r2SCAN gives TiMn<sub>2</sub>ZnO<sub>6</sub> [R3] (+1.5% biaxial strain in the (0001) plane) an atomic volume of 10.3 A^3/atom.
r2SCAN gives Bi<sub>2</sub>Sr<sub>2</sub>O<sub>2</sub>Se<sub>3</sub> [C2/m] (at 2 GPa) an atomic volume of 23.8 A^3/atom. Experimentally, Bi2Sr2O2Se3 (P21/c) at ambient pressure has a volume of 24.33 Å³/atom (295 K, diffraction).
r2SCAN predicts that GaIn<sub>5</sub>As<sub>3</sub>Sb<sub>3</sub> [Pmm2] has an atomic volume of 30.8 A^3/atom.
PET-MAD-S 1.6 (machine-learned potential) gives HfPdSi [Pnma] (+1.5% biaxial strain in the (001) plane) an atomic volume of 16.3 A^3/atom. When unstrained HfPdSi (Pnma) is measured, the volume is 16.05 Å³/atom (diffraction).
PBEsol gives InLa<sub>2</sub>O<sub>2</sub> [I4/mmm] an atomic volume of 23.0 A^3/atom.
SOGGA gives MoTiAs<sub>2</sub> [Pmc2<sub>1</sub>] (+2% uniaxial strain along [001]) an atomic volume of 16.1 A^3/atom.
MACE-MPA-0 (machine-learned potential) gives SrAuGe2 [Cmcm] (-1% biaxial strain in the (001) plane) an atomic volume of 23.6 A^3/atom.
HSE06+D3 gives C<sub>7</sub>H<sub>9</sub>NO<sub>2</sub>Se [P1] (-1.2% uniaxial strain along [001]) an atomic volume of 9.9 A^3/atom.
r2SCAN gives RhSc<sub>2</sub>Mg [P4/mmm] an atomic volume of 20.1 A^3/atom.
SevenNet-l3i5 (machine-learned potential) predicts that AlCoTa [P-62m] has an atomic volume of 14.2 A^3/atom.
vdW-DF3-opt2 predicts that AlIr<sub>7</sub> [Fm-3m] has an atomic volume of 14.2 A^3/atom.
r2SCAN gives ordered AlP<sub>0.5</sub>Sb<sub>0.5</sub> [I-42d] an atomic volume of 24.6 A^3/atom.
r2SCAN predicts that LiYBaSe<sub>3</sub> [P2<sub>1</sub>/m] has an atomic volume of 27.9 A^3/atom.
PBEsol predicts that TlICl<sub>6</sub> [R-3m] has an atomic volume of 31.9 A^3/atom.
rev-vdW-DF2 gives NO2 [P21/c] an atomic volume of 12.8 A^3/atom. As measured, it has a volume of 13.54 Å³/atom (228 K, diffraction).
PBEsol gives Cu<sub>3</sub>W [Immm] an atomic volume of 12.4 A^3/atom.
MACE-MPA-0 (machine-learned potential) predicts that Ni<sub>2</sub>Rh<sub>4</sub>Ti<sub>2</sub>B [I4/mmm] has an atomic volume of 13.0 A^3/atom.
PBEsol gives Cu<sub>4</sub>Ti<sub>3</sub> [I4/mmm] (-0.75% uniaxial strain along [110]) an atomic volume of 13.4 A^3/atom. When unstrained Cu4Ti3 (I4/mmm) is measured, the volume is 13.86 Å³/atom (diffraction).
r2SCAN gives SnTi<sub>2</sub>Sr<sub>2</sub>O<sub>8</sub> [C2/m] an atomic volume of 13.9 A^3/atom.
r2SCAN predicts that Sn<sub>2</sub>PbTe<sub>3</sub> [Immm] has an atomic volume of 33.2 A^3/atom.
PET-OMat-S (machine-learned potential) predicts that BiSnPd<sub>2</sub>Au<sub>2</sub> [Cmcm] has an atomic volume of 20.6 A^3/atom.
rVV10 predicts that CH<sub>3</sub>Cl<sub>3</sub>Sn [Pnma] (at 6 GPa) has an atomic volume of 14.9 A^3/atom. Measurements on CH3Cl3Sn (Pnma) at ambient pressure find a volume of 20.38 Å³/atom (293 K, diffraction).
r²SCAN+rVV10 predicts that ZnCu<sub>2</sub>Ni<sub>2</sub> [R-3m] has an atomic volume of 11.3 A^3/atom.
BLYP predicts that SrB<sub>2</sub>PbO<sub>6</sub> [R-3] has an atomic volume of 13.8 A^3/atom.
PET-OMat-S (machine-learned potential) predicts that Fe<sub>2</sub>Cu<sub>2</sub>TeO<sub>6</sub> [C2/m] has an atomic volume of 12.1 A^3/atom.
BEEF-vdW gives PbSr<sub>2</sub>O<sub>4</sub> [I4/mmm] an atomic volume of 17.1 A^3/atom. Experiment gives PbSr2O4 (Pbam) a volume of 15.47 Å³/atom (diffraction).
PET-MAD-S 1.6 (machine-learned potential) gives ScBN<sub>2</sub> [P3m1] an atomic volume of 10.3 A^3/atom.
r2SCAN predicts that Cd<sub>5</sub>Mg<sub>2</sub>S<sub>7</sub> [R3m] has an atomic volume of 24.6 A^3/atom.
PBEsol gives Zn<sub>5</sub>Pb<sub>2</sub>S<sub>5</sub>Se<sub>2</sub> [R3m] an atomic volume of 23.6 A^3/atom.
PBEsol predicts that Pd<sub>9</sub>CoMn<sub>2</sub> [I4/mmm] (I4/mmm order with 67% unlike pairs) has an atomic volume of 14.1 A^3/atom.
PBEsol predicts that PtMo<sub>3</sub>B<sub>4</sub> [Pmmm] (+1.5% uniaxial strain along [100]) has an atomic volume of 10.3 A^3/atom.
revTPSS gives Ge<sub>3</sub>SeTe<sub>2</sub> [I4/mmm] an atomic volume of 24.0 A^3/atom.